[DFT (LDA)] Br6 Li2 Te1 (P3̄1m): E_f = -1.21 eV atom⁻¹
[vdW-DF-cx] Nb3Mo3N4 (P4mm) (remark: doubtful: it includes the strain energy of another functional's geometry): E_f = -1.07 eV atom⁻¹
[BEEF-vdW] HfZrTiSe6 (P312): E_f = -1.24 eV atom⁻¹
[r2SCAN+rVV10] Mg2 S4 Se1 Zn3 (Imm2): E_f = -1.23 eV atom⁻¹
[DFT (r2SCAN)] Ge3 N8 Si2 Sn1 (R3m): E_f = -0.28 eV atom⁻¹
[PET-OMat-S (machine-learned potential)] Hg4 Ni1 Rh1 (I4/mmm): E_f = 0.05 eV atom⁻¹
[hybrid DFT (HSE06)] P1 Sb1 Si1 Zn1 (I2₁2₁2₁): E_f = -0.14 eV atom⁻¹
[DFT (LDA)] zirconium monogermanide (ZrGe) (Fm3̄m): E_f = -0.84 eV atom⁻¹
[DFT (PBEsol)] Cr3 Ir1 Pt2 Zr6 (Cmmm) (remark: doubtful: it relaxed to a cell whose proportions differ from the given one's by over 8%): E_f = -0.42 eV atom⁻¹
[SCAN+rVV10] Al1 As1 Ga4 P4 (I4̄m2): E_f = -0.49 eV atom⁻¹
[DFT (PBEsol)] Hg1 Pb3 S1 Te3 (R3m): E_f = -0.16 eV atom⁻¹
[hybrid DFT (HSE06)] ZnGaAlSeS2Te (P1): E_f = -0.83 eV atom⁻¹
[r2SCAN+rVV10] B4 Ir4 La1 Lu1 N2 (Cmmm) (remark: doubtful: it includes the strain energy of another functional's geometry): E_f = -1.03 eV atom⁻¹
[PET-OMAD-S (machine-learned potential)] La2AsSe (Pmmn): E_f = -1.70 eV atom⁻¹
[revTPSS] Ag1 Se2 Y1 (C2/m) (remark: doubtful: it includes the strain energy of another functional's geometry): E_f = -1.23 eV atom⁻¹
[DFT (r2SCAN)] Ti3ZnCu2Ga6 (C2/m): E_f = -0.42 eV atom⁻¹
[mBEEF] Ba3 Nb1 O9 Sn2 (P3̄m1) (remark: doubtful: it includes the strain energy of another functional's geometry): E_f = -2.64 eV atom⁻¹
[PET-OMat-S (machine-learned potential)] Cd2Sn2PSb3 (C2): E_f = -0.03 eV atom⁻¹
[hybrid DFT (HSE06)] Ru3Ni2Al5 (P4/mmm): E_f = -0.82 eV atom⁻¹
[OFR2] cesium metaniobate (CsNbO₃) (P4mm): E_f = -2.57 eV atom⁻¹
[DFT (LDA)] Al2 S2 Se1 (I4₁md) (remark: doubtful: it includes the strain energy of another functional's geometry): E_f = -1.04 eV atom⁻¹
[LAK] Mo2 N1 Zr1 (P4/nmm) (remark: doubtful: it includes the strain energy of another functional's geometry): E_f = -0.89 eV atom⁻¹
[RPA@r2SCAN] rhodium aluminide (RhAl) (P4/mmm): E_f = -1.11 eV atom⁻¹ [lab value: RhAl (Pm-3m): formation enthalpy = -212.7 kJ/mol, or -1.102 eV/atom (powder, direct synthesis calorimetry)]
[DFT (PBEsol)] C4 Ta1 Ti7 (R3m): E_f = -0.71 eV atom⁻¹
[RPA@r2SCAN] In1 Mg2 N1 (R3̄m): E_f = -0.54 eV atom⁻¹
[DFT (PBEsol)] Cu2 Mg1 S3 Se1 Si1 (Cm): E_f = -0.69 eV atom⁻¹
[PET-OMat-S (machine-learned potential)] Cu1 Ga2 Ni1 (I4̄m2): E_f = -0.18 eV atom⁻¹
[DFT (PBEsol)] Ba3 O1 Zn1 (Pm3̄m): E_f = -1.05 eV atom⁻¹
[DFT (r2SCAN)] Au2 Cu1 Zn1 (P4mm): E_f = -0.11 eV atom⁻¹
[PET-OMat-S (machine-learned potential)] Cd1 Mg2 S2 Se1 (Imm2): E_f = -1.12 eV atom⁻¹
[DFT (r2SCAN)] Ga1 Hf3 Rh6 Zn2 (Immm): E_f = -0.92 eV atom⁻¹
[hybrid DFT (HSE06)] YInS2 (R-3m): E_f = -1.58 eV atom⁻¹